First-principles data

Crystal, Symmetry, Case, experiment, Functional, Remark, Result
ordered Ru2Ge0.5Si0.5, P-6m2, at a pressure of 2 GPa, -, GGA-PBEsol, -, lattice constant a 4.193 Å; lattice constant c 5.232 Å; density 10.52 g/cm³; mean distance to the nearest neighbour 2.473 Å; shortest distance from Ge to its first shell of neighbours 2.421 Å; longest distance from Ge to its first shell of neighbours 2.761 Å
ordered Ta0.5Nb0.5N, P-6m2, +3% (11-20) biaxial strain, -, r2SCAN+D3(BJ)-ATM, -, lowest optical phonon at the zone centre (negative if imaginary) 142.3 cm⁻¹
Cu2NiTi3S8, R-3m, -0.8% (0001) biaxial strain, -, DFT-LDA, -, net moment 0.00 μB/atom
CaBrCl, P2/m, -, -, GGA-PBEsol, -, mean electron mass 0.64 m_e
inverse perovskite Ca3SnO, -, -, volume 22.59 Å³/atom (diffraction), r²SCAN, -, volume 22.5 Å³/atom
S, P3121, -, -, SCAN, -, mean electron mass 1.65 m_e
MgTi2O5, Cmc21, -, MgTi2O5 (Cmcm): band gap 3.6 eV (298 K), BLYP, -, calculated smallest direct gap 2.781 eV
InGaAl2P4, P3m1, "P3m1 configuration, 20% heteroatomic pairs", -, GFN1-xTB (tight binding), -, volume 22.8 Å³/atom
Li2MgPb, P63/mmc, -, Li2MgPb (Fm-3m): volume 19.49 Å³/atom (diffraction), GGA-PBE, -, volume 22.8 Å³/atom
CuBiH4, Cmmm, at a pressure of 2 GPa, -, optB88-vdW, -, density of states at the Fermi level 0.199 states/eV per atom
AuLiGa, F-43m, -, -, GGA-PBEsol, without LO-TO splitting, top optical phonon 333 cm-1
Cr2WMoN4, Cm, +1.2% (100) biaxial strain, -, GGA-PBE, "doubtful: the cells may differ in a second way, such as a distortion that only some of them made, so their differences needn't come from the stated change", "density of states within about 0.2 eV of the Fermi level 0.613 states/eV per atom; energy relative to the unstrained cell 2.802 meV/atom; mean in-plane stress, positive in tension 5.603 GPa"
Y2SeTe2, P-6m2, -, -, MACE-MPA-0 (machine-learned potential), -, shear modulus (Hill average) 15.91 GPa; Young's modulus (Hill average) 42.28 GPa; elastic constant C11 68.01 GPa; elastic constant C12 47.01 GPa; elastic constant C13 6.51 GPa; elastic constant C33 113.3 GPa
rock-salt GeSe, Fm-3m, +3% (001) biaxial strain, -, MACE-MPA-0 (machine-learned potential), -, "energy relative to the unstrained cell 19.75 meV/atom; mean in-plane stress, positive in tension 4.285 GPa"
Ni3Sb, Pmmn, -1% uniaxial strain parallel to [001], unstrained Ni3Sb (Pmmn): volume 13.02 Å³/atom (diffraction), PET-OMAD-S (machine-learned potential), -, volume 12.4 Å³/atom
Ga3P3H2, -, nanosheet, -, GGA-PBEsol, -, lattice constant a 3.841 Å; height between the outermost atoms 10.09 Å
RbNaHI, P4mm, +2% uniaxial strain parallel to [001], -, GGA-PBE, -, "energy relative to the unstrained cell 0.899 meV/atom; uniaxial stress, positive in tension 0.420 GPa"
ScInAl2N4, P3m1, -, -, PET-OMAD-S (machine-learned potential), without LO-TO splitting, top optical phonon 768 cm-1
hcp Ru, P63/mmc, -1.2% biaxial strain in the (11-20) plane, unstrained Ru (P63/mmc): volume 13.55 Å³/atom (diffraction), DFT-LDA, -, volume 12.9 Å³/atom
calcite-type InBO3, R-3c, -, -, GGA-PBEsol, without LO-TO splitting, top optical phonon 1222 cm-1
Y2ZrO5, C2/c, +2.25% (001) biaxial strain, -, HSE, -, calculated band gap 5.84 eV
Rb2PbO2, P212121, -, -, r²SCAN, -, energy of formation -1.36 eV/atom
BeF2, P6222, -, volume 12.43 Å³/atom (diffraction), GGA-PBEsol, -, volume 12.3 Å³/atom
Li2SnMoO6, R-3, -1.5% (0001) biaxial strain, -, PET-OMAD-S (machine-learned potential), -, lowest optical phonon at the zone centre (negative if imaginary) 161.8 cm⁻¹
Ge2Sc2Te5, P-3m1, -1.2% biaxial strain in the (0001) plane, -, GGA-PBE, -, calculated smallest direct gap 0.857 eV
Y2Te2S, R-3m, -, -, PBE+D3(BJ), -, elastic constant C33 53.08 GPa; elastic constant C44 16.29 GPa; Poisson's ratio (Hill average) 0.218; longitudinal speed of sound in a polycrystal 3.390 km/s; transverse speed of sound in a polycrystal 2.035 km/s; elastic Debye temperature 218.5 K
In4Te2SeS, -, nanosheet, -, HSE06@PBE, -, calculated smallest direct gap 1.590 eV
ScGaAl2P4, P4/mmm, +1% (001) biaxial strain, -, r²SCAN, -, strain normal to the (001) plane -0.676 %
wurtzite AlSb, P63mc, -, AlSb (F-43m): band gap 1.62 eV (300 K), PBE+D3(BJ), -, calculated band gap 1.04 eV
FeAl2, I4/mmm, in the unit cell of RuAl2, -, GGA-PBEsol, -, lowest optical phonon at the zone centre (negative if imaginary) 219.7 cm⁻¹
In4ScAlN6, P3m1, at a pressure of 5 GPa, -, HSE, -, calculated band gap 1.84 eV
MnCoB4, Pmm2, -, -, r²SCAN, -, density of states within about 0.2 eV of the Fermi level 0.241 states/eV per atom